The (110) face of Ca₂V₂O₇ (calcium pyrovanadate) (space group C2/m, No. 12) (11.2 Å film) was studied in PBEsol+U, where its computed direct band gap equals 3.567 eV. When bulk Ca2V2O7 (P-1) is measured, the band gap is 2.67 eV (powder, UV-visible absorption edge).

Within HSE06, a nanosheet of Pb₅S₂I₆ (space group C2/m, No. 12) (3 layers) is found to have a computed direct band gap of 2.518 eV and an orientationally averaged effective hole mass (harmonic average) of 1.033 mₑ. In experiments on bulk Pb5S2I6 (C2/m), the band gap is 1.73 eV (diffuse reflectance).